Simulation summary

BEEF-vdW predicts that rhombohedral Pb3SnSe4 (R-3m) has a volume of 30.4 Å³/atom. LDA gives Mo2SSeTe2 (R3m) (+2.4% biaxial strain in the (0001) plane) a volume of 21.7 Å³/atom. HSE06 predicts that trigonal TaV3Ge2C2 (P3m1) (remark: without LO-TO splitting) has a top optical phonon of 682 cm-1. OFR2 gives cubic Ti7Ge (Pm-3) an energy of formation of -0.15 eV/atom. PBEsol predicts that chalcopyrite ZnGeN2 has a lowest optical phonon at the zone centre (negative if imaginary) of 165.6 cm⁻¹, a mean electronic relative permittivity of 6.157 and a long-wavelength refractive index (mean over directions) of 2.481. Experiment gives ZnGeN2 (alloy, P63mc) a refractive index of 2.35 (film, at 632.8 nm, rutile prism coupling). DD-RSH-CAM gives anatase-type ZrO2 (I4_1/amd) a calculated smallest direct gap of 7.165 eV. In the lab, ZrO2 (monoclinic, P21/c) shows a smallest direct gap of 5.3 eV (electron energy loss spectroscopy). PBEsol gives rhombohedral Lu2IrNi3 (R-3m) an energy of formation of -0.61 eV/atom. LDA predicts that tetragonal KAuF4 (I4/mcm) has a lowest optical phonon at the zone centre (negative if imaginary) of 50.49 cm⁻¹. r2SCAN+rVV10 predicts that Sc3C2 (P-3m1) (at 10 GPa) has a density of states within about 0.2 eV of the Fermi level of 0.267 states/eV per atom. r2SCAN predicts that orthorhombic Mg2SiO4 (Cmc2_1) (under biaxial strain of +1.2% in the (001) plane) has a longest distance from Mg to its first shell of neighbours of 2.120 Å and a strain normal to the (001) plane of -0.631 %. PBEsol predicts that trigonal Cu2ThSb2 (P-3m1) has a calculated band gap of 0.00 eV. r2SCAN gives MgLu2Zn (Fm-3m) a density of states within about 0.2 eV of the Fermi level of 0.782 states/eV per atom, a mean Fermi velocity of 3.600 10⁵ m/s, a Drude plasma energy (mean over directions) of 3.592 eV and a resistivity times mean free path, ρλ (mean over directions) of 17.18 10⁻¹⁶ Ω m². PET-OMat-S+D3(BJ) (machine-learned potential) predicts that trigonal Mg2In2S2Se3 (P-3m1) (remark: without LO-TO splitting) has a top optical phonon of 419 cm-1. PBEsol predicts that monoclinic Ge4S2SeTe (Cm) has a density of 5.317 g/cm³, a mean distance to the nearest neighbour of 2.562 Å, a lattice constant a of 13.53 Å, a lattice constant b of 3.914 Å, a lattice constant c of 6.692 Å and a β of the conventional cell of 98.34 °. r2SCAN gives monoclinic Sr2Mg3AsP7 (Cm) a mean distance from Sr to its 6 nearest neighbours of 3.020 Å and a mean distance from Mg to its 6 nearest neighbours of 2.844 Å. HSE06 gives Ca3AlGa2Si2NbO14 (C2) (remark: doubtful: it includes the strain energy of another functional's geometry) an energy of mixing from Ca3Al3Si2NbO14 and Ca3Ga3Si2NbO14 in the P321 structure of 0.447 meV/atom. SevenNet-0 (machine-learned potential) gives tetragonal Sn3Si7 (I-4m2) a lowest optical phonon at the zone centre (negative if imaginary) of 36.53 cm⁻¹. HSE06 predicts that monoclinic Au4Zr2Se3S3 (Cm) has an energy of formation of -0.78 eV/atom. optB88-vdW gives orthorhombic MgGaAlO4 (Imma) a calculated band gap of 4.10 eV. MACE-MPA-0 (machine-learned potential) gives rhombohedral YAgOS (R-3m) a shear modulus (Hill average) of 35.56 GPa, a Young's modulus (Hill average) of 92.98 GPa, an elastic constant C11 of 123.0 GPa, an elastic constant C12 of 59.90 GPa, an elastic constant C13 of 63.31 GPa and an elastic constant C33 of 105.5 GPa. PBEsol predicts that brookite TiO2 (Pbca) (+0.8% axial strain in the [001] direction) has an energy relative to the unstrained cell of 0.439 meV/atom and a uniaxial stress, positive in tension of 1.658 GPa. r2SCAN gives rhombohedral WMoO6 (R3m) (+1% axial strain in the [0001] direction) (remark: without LO-TO splitting) a top optical phonon of 1058 cm-1. HSE06 gives monoclinic KInSTe (Cc) a volume of 35.0 Å³/atom. r2SCAN gives tetragonal In4RhCu (I422) a density of states within about 0.2 eV of the Fermi level of 0.392 states/eV per atom.